{"formula": "dhcp Pd", "sg": "P6_3/mmc", "xc": "WC", "C13 [GPa]": 156.3, "C33 [GPa]": 305.3, "C44 [GPa]": 40.69, "ν (Hill average)": 0.402, "speed of sound (longitudinal, polycrystalline) [km/s]": 4.716, "speed of sound (shear waves, polycrystal) [km/s]": 1.908, "experiment": "Pd (Fm-3m): longitudinal speed of sound = 4.68 km/s (polycrystal); Pd (fcc, Fm-3m): Poisson's ratio = 0.39 (298 K, annealed), transverse speed of sound = 1900 m/s"}
{"formula": "GaS", "case": "isolated sheet, +4.8% in-plane biaxial strain", "xc": "DFT (LDA)", "calculated bandgap energy [eV]": 1.7}
{"formula": "m-HfO2", "xc": "HSE06@PBE", "calculated direct gap Eg,dir [eV]": 5.977, "experiment": "smallest direct gap = 5.61 eV (monoclinic, powder, 300 K, diffuse reflectance)"}
{"formula": "HgCdSeTe", "sg": "I-4m2", "xc": "Stillinger-Weber (force field)", "polycrystalline shear modulus in the Voigt-Reuss-Hill approximation [GPa]": 19.98, "aggregate Young's modulus Y (VRH) [GPa]": 52.48, "max. Γ phonon freq. (computed cell) [cm-1]": 234.2, "energy difference ΔE with respect to the Pmm2 ordered configuration [meV per atom]": 0.450, "ν (Hill average)": 0.313, "speed of sound (longitudinal, polycrystalline) [km/s]": 3.239}
{"formula": "KLaSn2O6", "sg": "P4/mmm", "xc": "CHGNet 0.3.0 (machine-learned potential)", "C44 [GPa]": 57.60, "ν (Hill average)": 0.306, "speed of sound (longitudinal, polycrystalline) [km/s]": 6.103, "speed of sound (shear waves, polycrystal) [km/s]": 3.228, "θD from elastic constants [K]": 446.7}
{"formula": "TiSnSe4", "sg": "P3m1", "case": "under uniaxial strain of +0.75% in the [0001] direction", "xc": "PBE+D3(BJ)", "energy difference ΔE with respect to the unstrained lattice [meV per atom]": 0.102, "applied uniaxial stress (σ > 0 for tension) [GPa]": 0.253}
{"formula": "Sn2GeTe3", "sg": "P-3m1", "case": "[0001] axis strained by +2%, remaining dimensions unchanged", "xc": "DFT (r2SCAN)", "remark": "doubtful", "energy difference ΔE with respect to the unstrained lattice [meV per atom]": 2.728}
{"formula": "AgGaV2O6", "sg": "P4/mmm", "xc": "rSCAN", "DOS within ~0.2 eV of EF [states/eV per atom]": 0.313}